HSE06 gives CsTh$_2$Te$_6$ [Amm2] an atomic volume of 38.5 Å^3/atom.

r2SCAN+rVV10 gives monoclinic Y$_2$O$_3$ [C2/m] an atomic volume of 13.6 Å^3/atom. In experiments on Y2O3 (Ia-3), the volume is 14.81 Å³/atom (diffraction).

r2SCAN gives CsFe$_2$P$_2$ [I4/mmm] an atomic volume of 22.1 Å^3/atom.

r2SCAN gives Ra$_2$FeWO$_6$ [I4/mmm] an atomic volume of 14.2 Å^3/atom.

r2SCAN+rVV10 gives RbV$_2$Te$_2$ [P4/mmm] an atomic volume of 27.3 Å^3/atom.

r2SCAN+U gives CaFeF$_6$ [P$\bar{1}$] an atomic volume of 13.8 Å^3/atom.

PBE predicts that Li$_3$OI [P6$_3$/mmc] has an atomic volume of 18.5 Å^3/atom.

r2SCAN predicts that NaBaN [P-62m] has an atomic volume of 19.1 Å^3/atom.

r2SCAN gives LuHfF$_7$ [Imm2] an atomic volume of 15.2 Å^3/atom.

PBEsol gives CrThS$_3$ [Pnma] an atomic volume of 19.0 Å^3/atom.

PBE gives Lu$_3$O$_4$Br [Cmcm] an atomic volume of 16.6 Å^3/atom.

HSEsol predicts that defect chalcopyrite HgIn$_2$Te$_4$ [I$\bar{4}$] has an atomic volume of 34.4 Å^3/atom. Experimentally, HgIn2Te4 (I-4) has a volume of 33.81 Å³/atom (diffraction).